Computed values

CsRbSn2O3 in R-3m, rhombohedral by HSE06 → calculated maximum gap around the Fermi energy 1.800 eV, calculated energy separation between the highest filled and lowest empty states 1.800 eV
MgSnO2 in Pmm2, orthorhombic, Sb_Sn defect (site 1 of 2), 1 in 6 by HSE06 → calculated maximum gap around the Fermi energy 1.387 eV, calculated energy separation between the highest filled and lowest empty states 0.000 eV
Bi2Si3O9 in P63/m, hexagonal, Se_O defect (next to 2 Si), 1 in 18 by HSE06 → calculated maximum gap around the Fermi energy 4.114 eV, calculated energy separation between the highest filled and lowest empty states 4.114 eV
alpha-V2O5 in Pmmn by evGW0@r2SCAN → calculated maximum gap around the Fermi energy 4.000 eV, calculated energy separation between the highest filled and lowest empty states 4.000 eV; vs lab value: optical gap = 2.31 eV (powder, diffuse reflectance)
CdS in P1, triclinic, neutral Vac_S defect (site 2 of 6), 36-atom cell by HSE06 → calculated maximum gap around the Fermi energy 2.305 eV, calculated energy separation between the highest filled and lowest empty states 2.305 eV; vs lab value: undoped CdS (P63mc): band gap = 2.42 eV (bulk)
VInF3 in Pm-3m, cubic, Ti_V defect, 1 in 6 by HSE06 → calculated maximum gap around the Fermi energy 1.237 eV, calculated energy separation between the highest filled and lowest empty states 0.954 eV, net spin magnetic moment per cell 1 Bohr magnetons, highest spin magnetic moment among all atomic sites 2.449 Bohr magnetons
B1 InN, Pd_In defect, 6.25% Pd by TASK (remark: doubtful: a missing or small moment may come from starting with too little spin, or none) → calculated maximum gap around the Fermi energy 0.878 eV, calculated energy separation between the highest filled and lowest empty states 0.000 eV; vs lab value: undoped InN (wurtzite, P63mc): band gap = 0.69 eV (0 K)
CaMg5As4 in P-3m1, trigonal by DD-RSH-CAM → calculated maximum gap around the Fermi energy 1.628 eV, calculated energy separation between the highest filled and lowest empty states 1.628 eV
BaSb2P in C2/m, monoclinic, neutral Vac_Ba defect, 32-atom cell by HSE06 → calculated maximum gap around the Fermi energy 0.246 eV, calculated energy separation between the highest filled and lowest empty states 0.000 eV
SnGeSiO6 in P312, trigonal by HSE06 → calculated maximum gap around the Fermi energy 4.173 eV, calculated energy separation between the highest filled and lowest empty states 4.173 eV
WMo3Se3Te5 in P1, neutral Mo-on-Te antisite (site 2 of 5), 24-atom cell by N12-SX → calculated maximum gap around the Fermi energy 0.615 eV, calculated energy separation between the highest filled and lowest empty states 0.615 eV, net spin magnetic moment per cell 2 Bohr magnetons, highest spin magnetic moment among all atomic sites 1.695 Bohr magnetons
Hg2Zn4SeTe5 in P3m1, trigonal, neutral Vac_Te defect (site 2 of 5), 48-atom cell by HSE03 → calculated maximum gap around the Fermi energy 0.658 eV, calculated energy separation between the highest filled and lowest empty states 0.658 eV